DFT results

When bulk InBr (Cmcm) is measured, the smallest direct gap is 2.33 eV (2 K, polarised reflection). Calculations on the (010) face of indium monobromide (InBr) (Cmcm) (6.0 Å slab) with hybrid DFT (HSE06) yield a theoretical Eg (direct) of 3.067 eV. With DFT (r2SCAN), we obtain for the magnesium zirconium oxide Mg2ZrO4 (I-42d) an enthalpy of formation of -3.10 eV/atom. Calculations on SnGeS4 (P2/m) with PBE+D3(BJ) yield an average volume per atom of 20.9 Å³/atom. Calculations on a 2D sheet of SbAs3P3I3 with DFT-PBE (remark: doubtful: the cell and its end members may not have kept one structure) yield an E_mix (reference: As4P3I3 and Sb4P3I3 sheets of the same type) of 13.27 meV per atom. With DFT (LDA), we obtain for the barium copper nickel arsenide BaCuNiAs2 (I-4m2) (remark: doubtful: it includes the strain energy of another functional's geometry) an enthalpy of formation of -0.58 eV/atom. Calculations on NiCu2 (C2/m) with EAM (force field) yield an average volume per atom of 11.6 Å³/atom. With DFT-PBE, we obtain for silver on a lattice site in face-centered cubic gold (1 of 27 replaced) (remark: doubtful) a DOS within ~0.4 eV of EF of 0.346 states/eV per atom. With PBE+D3(BJ), we obtain for a 2D sheet of 1T-tantalum disulphide (P-3m1) (2-layer slab) a DOS within ~0.2 eV of EF of 0.487 states/eV per atom. Calculations on SrCdF4 (R-3m) with DFT-PBEsol yield a lattice parameter a of 3.952 Å and a c lattice constant of 19.22 Å. With MACE-MPA-0 (machine-learned potential), we obtain for intermetallic RuNiAl2 (P4/mmm) an average volume per atom of 12.9 Å³/atom. With DFT-PBE, we obtain for the (010) face of zirconium titanium silicide ZrTiSi4 (Amm2) (5.4 Å slab) a work function of 4.37 eV. With AM05, we obtain for a neutral Sn-on-Hf antisite in Hf2Sn2S7Se (Cm) (24-atom cell, from the pure elements) (remark: doubtful: it includes the strain energy of another functional's geometry) a formation enthalpy of 3.22 eV. With PW91, we obtain for the neutral arsenic self-interstitial in AlGaAsSb (R3m) (28-site supercell) (remark: doubtful: the moment doesn't fit the electron count, so bands are partly filled on this k-mesh) a total magnetization of the cell of 0.850 μB and a largest local magnetic moment (spin contribution) of 0.149 μB. Calculations on the niobium tungsten selenide NbWSe4 (P-6m2) with DFT (LDA) yield a DOS within ~0.4 eV of EF of 0.388 states/eV per atom. Calculations on the strontium zirconium oxide SrZrO2 (R3m) with DFT-PBEsol yield a theoretical Eg of 0.28 eV. With DFT-PBE, we obtain for the (10-10) face of magnesium platinum silicide Mg2PtSi (P6_3/mmc) (7.4 Å slab) (remark: doubtful) a DOS within ~0.2 eV of EF of 0.437 states/eV per atom.